| Formula | Symmetry | Case | Method | Remark | Result | lab value |
|---|---|---|---|---|---|---|
| wurtzite AsGa | - | -1.5% biaxial strain in the (0001) plane | MS2 | - | volume 22.4 Å³ per atom | unstrained AsGa (F-43m): volume = 22.59 Å³/atom (diffraction) |
| bridgmanite (MgSiO3) | Pnma | - | DFT (PBEsol) | - | volume 8.2 Å³ per atom | volume = 8.12 Å³/atom (diffraction) |
| Mn5FeSn2 | Amm2 | at 15 GPa | DFT (PBEsol) | - | longest distance from Sn to its first shell of neighbours 2.642 Å; change in volume -6.860 % | - |
| Bi2GeS2Te2 | - | sheet, +0.5% biaxial strain in its plane | RPBE | doubtful | ionization potential 5.22 eV | - |
| Ruddlesden–Popper KLaO4Ti | - | +1.6% biaxial strain in the (001) plane | r2SCAN meta-GGA | - | volume 14.4 Å³ per atom | unstrained KLaO4Ti (P4/nmm): volume = 14.20 Å³/atom (298 K, diffraction) |
| trigonal Mo3S7SeV | P3m1 | -1% biaxial strain in the (0001) plane | rev-vdW-DF2 | - | density of states within about 0.4 eV of the Fermi level 0.194 states/eV per atom; spin polarisation near the Fermi level -11.95 %; largest spin moment on one atom 0.636 μB; energy relative to the unstrained cell 3.030 meV/atom; mean in-plane stress, positive in tension -2.611 GPa | - |
| wurtzite SZn | - | -3.6% biaxial strain in the (11-20) plane, other dimensions held | PBE+D3 | - | calculated smallest direct gap 2.814 eV | unstrained SZn (2H, P63mc): band gap = 3.91 eV (2 K, gap at Gamma) |
| monoclinic B2CoNi | P21/m | - | DFT (PBE) | - | density of states within about 0.2 eV of the Fermi level 0.505 states/eV per atom | - |
| Fe6PtCo | P4/mmm | +3% biaxial strain in the (110) plane | PW91 | - | calculated band gap 0.00 eV | - |
| Ni3Cu5 | P2/m | -0.75% biaxial strain in the (010) plane | DFT (PBE) | - | energy relative to the unstrained cell 1.114 meV/atom; mean in-plane stress, positive in tension -1.930 GPa | - |
| CaZrO3 | P3m1 | - | SevenNet-l3i5+D3(BJ) (machine-learned potential) | without LO-TO splitting | top optical phonon 625 cm⁻¹ | - |
| orthorhombic CdO2Sn | Aem2 | on the lattice of SnGeO2 | DFT-LDA | - | hole mass (harmonic mean over directions) 0.873 m_e | - |
| orthorhombic As2Se5 | Fdd2 | - | MS2 | - | calculated smallest direct gap 1.969 eV | - |
| Sr2MnNiO5 | Ima2 | - | PBE+U | - | volume 13.9 Å³ per atom | - |
| hexagonal CdTe | - | - | HSEsol | - | calculated band gap 1.36 eV | CdTe (P63mc): band gap = 1.47 eV (film, UV-Vis absorption) |
| D022 GaMn3 | - | +3% uniaxial strain along [100] | DFT-LDA | - | density of states within about 0.2 eV of the Fermi level 0.986 states/eV per atom; mean Fermi velocity 2.492 10⁵ m/s; spin polarisation near the Fermi level -40.19 %; largest spin moment on one atom 2.247 μB | unstrained GaMn3 (I4/mmm): ordered moment = 2 μB (powder, for Mn, neutron diffraction) |
| tetragonal AgCuSc2 | P4mm | on the lattice of Ti2AgCu | DFT-LDA | - | density of states within about 0.2 eV of the Fermi level 0.910 states/eV per atom; mean Fermi velocity 1.703 10⁵ m/s | - |
| monoclinic Ga2LaN12Sc8Y | C2/m | - | DFT (PBEsol) | - | energy of formation -1.50 eV per atom | - |
| Pb2SnSe2Te | I4mm | -2.25% uniaxial strain along [100], other dimensions held | DFT (PBE) | - | calculated smallest direct gap 0.429 eV | - |
| orthorhombic In2N6ScY3 | Pmmm | - | DFT (PBEsol) | - | energy of formation -1.20 eV per atom | - |
| GaAl2N3 | Cmcm | - | PET-OMat-S (machine-learned potential) | - | energy of formation -0.97 eV per atom | - |
| HfMoCN | P3m1 | - | DFT (PBE) | - | volume 11.1 Å³ per atom | - |
| GaAlNP | P3m1 | - | DFT-LDA | - | energy of formation -0.49 eV per atom | - |
| tetragonal BaCaO6Ti2 | P4/mmm | -1% uniaxial strain along [110] | B3LYP | - | calculated band gap 3.55 eV | - |